DFT results

DFT (PBEsol) gives AlB2-type YB2 (P6/mmm) (-1% uniaxial strain along [11-20]) an intrinsic resistivity at 300 K of 12.7 μΩ cm. Experiment gives unstrained YB2 (P6/mmm) a resistivity of 39 μΩ cm (298 K).

revTPSS predicts that zincblende GaP has a volume of 20.3 Å³/atom. In experiments on it, the volume is 20.24 Å³/atom (diffraction).

DFT (PBEsol) predicts that Al3 As2 P1 (#156) ((10-10)-plane biaxial strain: -2%) has a hole effective mass mh* harmonically averaged over directions of 0.282 mₑ, an E_strain of 8.555 meV/atom and a mean in-plane stress (negative in compression) of -3.120 GPa.

r2SCAN meta-GGA predicts that TaNbC2 (P-3m1) has a lowest optical phonon frequency at Γ (imaginary shown as negative) of 93.22 cm⁻¹, a basal-plane resistivity due to electron-phonon scattering at room temperature of 40.47 μΩ cm, a 300 K lattice-scattering resistivity along c of 20.92 μΩ cm, an electron-phonon coupling constant λ of 0.633 and a mean free path of electrons at room temperature of 4.007 nm.

DFT (PBEsol) predicts that ordered Ga0.5Al0.5P (#115) (remark: without LO-TO splitting) has a highest optical phonon frequency at Γ of 434 cm⁻¹.

DFT (PBE) gives antifluorite Li2Te (#225) (at a pressure of 3 GPa) a calculated VBM–CBM gap of 2.34 eV.

DFT (PBEsol) gives Ca1 Cr1 Se4 (#141) (remark: without LO-TO splitting) a highest optical phonon frequency at Γ of 409 cm⁻¹.

r2SCAN meta-GGA predicts that V3 Zr1 (#225) (remark: doubtful: it includes the strain energy of another functional's geometry) has an alloy formation energy referenced to the Im-3m phases of vanadium and zirconium of 181.9 meV/atom.

DFT (PBE) gives zincblende SiC a calculated direct band gap of 4.552 eV. Measurements on it find a smallest direct gap of 6.0 eV (3C, 298 K).

DFT (PBEsol) predicts that As4 Br1 K1 O6 (#191) has a hole effective mass mh* harmonically averaged over directions of 1.015 mₑ.

SCAN gives cubic TaC a formation energy per atom of -0.64 eV atom⁻¹. Experiment gives it a formation enthalpy of -146.4 kJ/mol (single crystal, 298 K).

DFT (PBEsol) gives Ag7 Li1 (#225) a density ρ of 9.646 g/cm³, an average distance from each atom to its closest neighbor of 2.852 Å, a lattice parameter a of 8.066 Å and a mean Ag-site bond distance (CN = 12) of 2.852 Å.

DFT (PBEsol) predicts that rocksalt CsBr has a density ρ of 3.784 g/cm³, an average distance from each atom to its closest neighbor of 3.601 Å, a lattice parameter a of 7.202 Å and a mean Br-site bond distance (CN = 6) of 3.601 Å. In the lab, it shows a = 7.23 Å (β, rock-salt). In the lab, CsBr (Pm-3m) shows a density of 4.488 g/cm³ (single crystal).

GFN1-xTB (tight binding) gives wurtzite InN (#186) ((0001)-plane biaxial strain: -2.4%) an E_strain of 8.563 meV/atom and a mean in-plane stress (negative in compression) of -3.362 GPa.

r2SCAN meta-GGA predicts that Cu1 Ru1 (#187) has a volume of 12.8 Å³/atom.

DFT (PBEsol) gives InPd2Sb (P-6m2) (on the lattice of InCu2Sb) an average distance from each atom to its closest neighbor of 2.584 Å and a mean Pd-site bond distance (CN = 8) of 2.636 Å.